CaPdAu in Imma | DFT-r2SCAN | N(E) within ~0.2 eV of EF 0.284 states/eV per atom
orthorhombic BiPd5 in Cmme | DFT-PBEsol | bulk modulus B0 167 GPa
orthorhombic VNbZrN3 in Imm2, -0.8% equibiaxial strain in (001) | DFT-PBEsol | longest N–neighbour distance in the first coordination sphere 2.261 angstrom | strain perpendicular to the (001) plane 0.830 %
orthorhombic SnGe2SiO8 in Cmmm, -1.6% axial strain in the [010] direction | DFT-PBEsol | mean atomic volume 9.5 A^3/atom
tetragonal Sb3Cl14Br in I4/m, cell parameters taken from P3Cl14Br | DFT-HSE06 | theoretical bandgap 1.50 eV
orthorhombic Sn3CoMn2 in Cmmm | AM05 | N(E) within ~0.2 eV of EF 0.780 states/eV per atom | spin polarization near EF -51.31 % | largest local spin magnetic moment μ_spin 2.187 μB
monoclinic Pt2CoFe3 in P2/m, -3.6% equibiaxial strain in (010) | TM | theoretical bandgap 0.00 eV
3R-MoSe2, -2% axial strain in the [0001] direction | HSE06+D3 | unit cell dimension a 3.269 angstrom | unit cell dimension c 19.23 angstrom | density 7.108 g/cm3 | average nearest-neighbor distance 2.505 angstrom | minimum first-shell distance around Se 2.505 angstrom | longest Se–neighbour distance in the first coordination sphere 2.506 angstrom; vs measured: unstrained MoSe2 (2H, P63/mmc): density 6.9 g/cm³; unstrained MoSe2 (3-layer polytype, R3m): a = 3.292, c = 19.392 Å (powder)